DFT results

We ran LDA on bcc Cr (at 9 GPa) and found that its atomic volume is 10.6 Å3/atom. As measured, Cr (Im-3m) at ambient pressure has a volume of 11.99 Å³/atom (diffraction).
When La2IrAuSi2 (space group Imm2, No. 44) (+3% uniaxial strain along [100]) is calculated with PBEsol, the atomic volume is 22.2 Å3/atom.
We ran PBEsol on HfZr2NbO8 (space group P-4m2, No. 115) (+1.5% biaxial strain in the (110) plane) and found that its atomic volume is 11.1 Å3/atom.
When orthorhombic CsPbBr3 (space group Pnma, No. 62) is calculated with r²SCAN, the atomic volume is 38.5 Å3/atom. Experiment gives it a volume of 39.83 Å³/atom (diffraction).